According to r2SCAN, tetragonal Be3Fe [I4/mmm] has a largest local moment of 0.63 μB, a magnetization of 0.00 T and an energy advantage of parallel spin alignment over the best alternative arrangement of -4 meV per magnetic atom. According to TASK, orthorhombic LaI3 [Cmcm] has a theoretical energy difference ΔEg between the smallest direct and fundamental band gaps in TASK of 0.12 eV. At the r2SCAN level, monoclinic K3AgP2O8 [C2/m] shows a magnetic moment of 0.00 μB per atom. At the r2SCAN level, Rb2HfTeO6 [Fm-3m] shows an E_form of -2.19 eV/atom. According to r2SCAN+U, rhombohedral RuFeRa2O6 [R-3m] has a largest local moment of 3.98 μB, a magnetization of 0.00 T and an energy advantage of parallel spin alignment over the best alternative arrangement of -107 meV per magnetic atom. At the PBE0 level, orthorhombic BeP2O6 [Ibam] shows a theoretical band gap Eg of 8.48 eV. At the r2SCAN+U level, Cr-jarosite KCr3S2O14H6 shows a B0 of 58 GPa. At the r2SCAN level, monoclinic ScLiSiO4 [C2/m] shows a magnetic moment of 0.00 μB per atom. According to r2SCAN, Na3MgH5 [P4/mbm] has a ρ of 1.43 g/cm^3, an energy above the lowest-energy combination of other phases of 14 meV per atom and an E_coh of 2.13 eV/atom. According to r2SCAN, rhombohedral PbBa2TeO6 [R-3] has a magnetic moment of 0.00 μB per atom. At the r2SCAN+U level, triclinic Mo2FeMgO8 [P1] shows a theoretical band gap Eg of 1.17 eV. According to r2SCAN, Hf2IrGe [Pmc21] has a volume per atom of 18.5 Å^3/atom. At the r2SCAN+rVV10, Reuss's bound at 300 K level, cubic LiF [Fm-3m] shows a bulk modulus in the Reuss approximation at room temperature from the r2SCAN meta-GGA of 69 GPa. Measurements on it find a bulk modulus of 67 GPa (cubic, polycrystal, 293 K). At the r2SCAN level, tetragonal ZnCuRbS2 [I-4m2] shows a volume per atom of 21.0 Å^3/atom. According to G0W0@HSE06 (with r2SCAN's spin-orbit coupling added), PdBrCl [P21/c] (start: HSE06) has a minimum direct G0W0 band gap with spin-orbit coupling (HSE06 starting point) of 2.71 eV and an excess of the smallest direct quasiparticle bandgap over the fundamental one in one-shot GW from HSE06, with spin–orbit interaction of 0.08 eV. According to the Bethe-Salpeter equation (on r2SCAN's bands), hexagonal KSiBO4 [P63] (gap: HSE06) has a Bethe-Salpeter binding energy Eb of the first singlet exciton of 0.965 eV and an exciton singlet–triplet splitting of 108.9 meV. According to r2SCAN+rVV10, VPSe3 [R-3] (metal: Li, role: cathode) has an average discharge voltage to a 1.5 V cutoff vs. Li metal of 1.94 V, a lithium storage capacity with a lower cutoff voltage of 1.5 V of 504 mAh/g and a volumetric change when discharged against lithium to a 1.5 V cut-off of 68 %. According to r2SCAN, orthorhombic OsRe3ScSi2 [Amm2] has a magnetic moment of 0.00 μB per atom. According to a fit to the RPA's screening (on r2SCAN's bands), defect chalcopyrite Al2CdS4 [I-4] has an inverse screening length μ of 1.23 Å⁻¹. At the r2SCAN level, tetragonal FeLi4Sb2 [P-4m2] shows a volume per atom of 18.3 Å^3/atom. According to r2SCAN, NaGdSiS4 [Pnma] (remark: the magnetic order is undecided) has a largest local moment of 6.96 μB, a magnetization of 0.48 T and an energy advantage of parallel spin alignment over the best alternative arrangement of 0.0 meV per magnetic atom. At the r2SCAN level, triclinic Cu3P2O8 [P-1] shows a lower limit of the electrochemical stability window vs. Li of 3.29 V and a Li capacity of the first reduction step of 423 mAh/g. According to r2SCAN, monoclinic VFe4CoO8 [C2/m] has a volume per atom of 10.4 Å^3/atom. At the r2SCAN level, triclinic CuNa4F6 [P-1] shows a volume per atom of 13.1 Å^3/atom. According to r2SCAN, tetragonal LaCaF5 [P4/mmm] has a magnetic moment of 0.00 μB per atom. According to r2SCAN+U+rVV10, YMnO3 [Cc] has a largest local moment of 3.42 μB, a magnetization of 0.82 T, a Fermi-level spin polarization magnitude of 100 % and an energy advantage of parallel spin alignment over the best alternative arrangement of 58 meV per magnetic atom. In the lab, YMnO3 (hexagonal, P63cm) shows an ordered moment of 2.9 μB (for Mn, 30 K, neutron powder diffraction) and a saturation moment per atom of 0.04 μB (in a saturating field, average per Mn over oxygen-deficient strained film on Al2O3 with coexisting ferromagnetic and antiferromagnetic regions, SQUID magnetometry). At the r2SCAN level, orthorhombic Zr2Ca2SrO7 [Cmc21] shows a magnetic moment of 0.00 μB per atom. According to r2SCAN+rVV10, KBa2Ta3O10 [Amm2] has a ρ of 7.03 g/cm^3, an energy above the lowest-energy combination of other phases of 40 meV per atom and an E_coh of 6.89 eV/atom. At the r2SCAN+rVV10 level, orthorhombic ScCuKSe3 [Cmcm] shows a theoretical band gap Eg of 0.00 eV. At the r2SCAN+rVV10 level, monoclinic Ti2K6S9 [P2] shows an E_form of -1.37 eV/atom. According to DD-r2SCANH with spin-orbit coupling, orthorhombic GaTlO2 [P212121] has a theoretical band gap Eg of 4.13 eV. At the G0W0@HSE06 level, tetragonal CoSr2H5 [I4mm] (start: HSE06) shows a minimum direct G0W0 band gap (HSE06 starting point) of 1.55 eV and a G0W0 offset of the lowest direct gap above the band gap (HSE06 starting point) of 0.03 eV.